DFT results

Task: estimate the optB88-vdW result for Ag₂Ba (space group #191).
Answer: electronic density of states near the Fermi level (within about 0.4 eV) 0.430 states/eV per atom

Q: What does MACE-MPA-0+D3(BJ) (machine-learned potential) give for InHOSe (space group #11)?
A: The E_f is -1.1 eV per atom.

Task: estimate the PET-OMat-S (machine-learned potential) result for ScZn2GaAl (space group Imm2) (on the lattice of LaZn2GaAl).
Answer: minimum optical phonon frequency ω_min at the Γ point (imaginary modes negative) 34.70 cm-1

Q: What does MS1 give for SnHgCdGeAs₄ (space group #82)?
A: The cell volume per atom is 27 Å3/atom.

Q: What does r2SCAN give for LiKMoSe4 (space group I-4)?
A: The calculated lowest direct band-gap energy E_dir is 1.613 eV.

Task: estimate the r2SCAN result for Pd₃La₄O₈ (space group #139) (-0.8% isotropic strain within the (001) plane).
Answer: minimum optical phonon frequency ω_min at the Γ point (imaginary modes negative) 28.00 cm-1

Task: estimate the PBEsol result for CuBaGe₃ (space group #107).
Answer: electronic density of states near the Fermi level (within about 0.2 eV) 0.210 states/eV per atom

Q: What does PBEsol+D3(BJ) give for ordered Na₀.₈Li₀.₂I (space group #71) (remark: doubtful: it includes the strain energy of another functional's geometry)?
A: The E_f is -1.6 eV per atom.

Task: estimate the LDA result for Sr3HgF8 (space group Pm-3m).
Answer: cell volume per atom 15 Å3/atom

Task: estimate the DD-RSH-CAM result for ordered Li₀.₅K₁.₅S (space group #115).
Answer: calculated lowest direct band-gap energy E_dir 4.659 eV

Q: What does GFN1-xTB (tight binding) give for Ga₄InP₃As₂ (space group #44)?
A: The bulk modulus is 67 GPa.

Task: estimate the r2SCAN+D3(BJ) result for RaAg₂SiS₄ (space group #121).
Answer: hole conductivity effective mass (directional harmonic mean) 0.560 m_0

Task: estimate the LDA result for InS (space group #166) (sheared by +4.5% between the [11-20] and [0001] axes).
Answer: calculated lowest direct band-gap energy E_dir 0.624 eV
As measured, unstrained InS (orthorhombic, Pnnm) has a smallest direct gap of 2.58 eV (single crystal, 10 K, optical absorption).

Q: What does PET-OMAD-S (machine-learned potential) give for SrCa3Zn2 (space group P4/mmm)?
A: The minimum optical phonon frequency ω_min at the Γ point (imaginary modes negative) is 49.70 cm-1.

Task: estimate the r2SCAN result for Cu3Sn (space group P63/mmc) (+3% biaxial strain in the (11-20) plane).
Answer: electronic density of states near the Fermi level (within about 0.2 eV) 0.273 states/eV per atom, elastic strain energy 10.69 meV per atom and direction-averaged in-plane stress σip (positive for tension) 4.295 GPa

Task: estimate the LDA result for As₂S₅ (space group #43).
Answer: bulk modulus 16 GPa